Simulation summary

Crystal; Space group; Case; Method; Remark; Result; observed
AgAuZnGeSe4; I-4; -; MS2; -; average volume per atom 24.4 A^3/atom; -
Ga2Al3P4As; Imm2; at 2 gigapascals; GW (G0W0@r2SCAN); -; calculated lowest direct band-gap energy E_dir 2.331 eV; -
Cd2Al2Se5; P-3m1; -; SevenNet-l3i5+D3(BJ) (machine-learned potential); -; "C44 14.34 GPa; Hill-averaged Poisson ratio 0.311"; -
RhGaBr6; C2; -; rVV10; -; formation energy -0.89 eV/atom; -
Cd2Pb3S3Se2; Imm2; -; vdW-DF-cx; -; electron effective mass m* 0.84 mₑ; -
ZrS3; P21/m; -; PBEsol on HSE06 bands + spin-orbit coupling; -; "directionally averaged electron mobility at 300 K 51.70 cm² V⁻¹ s⁻¹; μ_n (∥ stress, 300 K) 51.22 cm² V⁻¹ s⁻¹; mean electron mobility transverse to the applied stress at 300 K 51.94 cm² V⁻¹ s⁻¹; hole mobility at 300 K averaged over x, y and z 31.97 cm² V⁻¹ s⁻¹; μ_p (∥ stress, 300 K) 19.30 cm² V⁻¹ s⁻¹; average hole mobility perpendicular to the stress at 300 K 38.30 cm² V⁻¹ s⁻¹"; electron mobility 10.3 cm²/(V s) (2.3e+16 carriers per cm³, 289 K, Hall mobility, Hall effect)
InGaV2O8; C2/m; -; HSE; doubtful; directional harmonic mean hole mass ⟨1/m_h*⟩⁻¹ 1.859 mₑ; -
Pd2PtIn3; P-3m1; -; HSE12s; -; density of electronic states g(E) within roughly 0.2 eV on either side of the Fermi level 0.244 states/eV per atom; -
half-Heusler TiNiSi; -; -; GGA-PBEsol; without LO-TO splitting; highest optical phonon frequency at Γ 343 cm^-1; -
Fe3Cu; I4/mmm; -; DFT-LDA; -; "density of electronic states g(E) within roughly 0.2 eV on either side of the Fermi level 1.143 states/eV per atom; mean Fermi velocity ⟨v_F⟩ 2.503 10⁵ m/s; electron spin polarization in an energy window around E_F -43.18 %; maximum spin magnetic moment on a single atom 2.411 μB"; -
monoclinic ZnWO4; -; +2.4% [001] uniaxial strain, lateral dimensions fixed; HSE; -; calculated lowest direct band-gap energy E_dir 4.412 eV; -
4H-SiC; P63mc; at 15 GPa; MS0; -; average volume per atom 9.8 A^3/atom; SiC (24-layer polytype, R3m) at ambient pressure: volume 10.37 Å³/atom (diffraction)
Cu3Al; I4/mmm; -; HISS; -; average volume per atom 12.4 A^3/atom; -
MgTlSbCl6; P312; -; HSE; without LO-TO splitting; highest optical phonon frequency at Γ 278 cm^-1; -
BaMgCu; P4/nmm; -; r2SCAN+SOC; -; density of electronic states g(E) within roughly 0.4 eV on either side of the Fermi level 0.707 states/eV per atom; -
ZrTiAg; I4mm; -; GGA-PBEsol; -; "density of electronic states g(E) within roughly 0.2 eV on either side of the Fermi level 0.738 states/eV per atom; mean Fermi velocity ⟨v_F⟩ 3.185 10⁵ m/s"; -
Hf3Se2; I4/mmm; -; DFT-LDA; -; "C33 69.36 GPa; C44 46.60 GPa; Hill-averaged Poisson ratio 0.217"; -
RbTlCuAuI4; C2; [100] axis strained uniaxially by -0.5%; PET-OMat-S (machine-learned potential); -; minimum optical phonon frequency ω_min at the Γ point (imaginary modes negative) 16.89 cm^-1; -
LiRhSe2; R-3m; -; PBEsol+DMFT; -; "largest local d moment surviving at long times in the paramagnet 0.000 μB; maximum instantaneous local moment of a d shell 1.162 μB"; -
Ir2PtNi; I-4m2; (001) biaxial strain, ε = +0.75%; r²SCAN; without LO-TO splitting; highest optical phonon frequency at Γ 220 cm^-1; -
Mg2SiTe3Se; Cm; -; GGA-PBEsol; -; "directional harmonic mean hole mass ⟨1/m_h*⟩⁻¹ 0.652 mₑ; G_VRH 9.04 GPa; E_VRH 24.05 GPa; max. Γ phonon freq. (computed cell) 393.6 cm^-1; mixing energy relative to Mg2SiSe4 and Mg2SiTe4 in the I-42m structure 5.972 meV/atom; Hill-averaged Poisson ratio 0.331"; -
TaWMoP3; Cm; -; r²SCAN; -; formation energy -0.70 eV/atom; -
CuPt3; Pmmm; -; r²SCAN; -; "density of electronic states g(E) within roughly 0.2 eV on either side of the Fermi level 1.273 states/eV per atom; mean Fermi velocity ⟨v_F⟩ 2.858 10⁵ m/s; G_VRH 58.64 GPa; E_VRH 162.8 GPa; Hill-averaged Poisson ratio 0.388; longitudinal wave speed c_L in a polycrystal 4.156 km/s"; -
NiAs-type AlAs; -; (0001) biaxial strain, ε = +1.2%; GGA-PBEsol; -; calculated bandgap 0.00 eV; unstrained AlAs (cubic, F-43m): band gap 2.16 eV (indirect)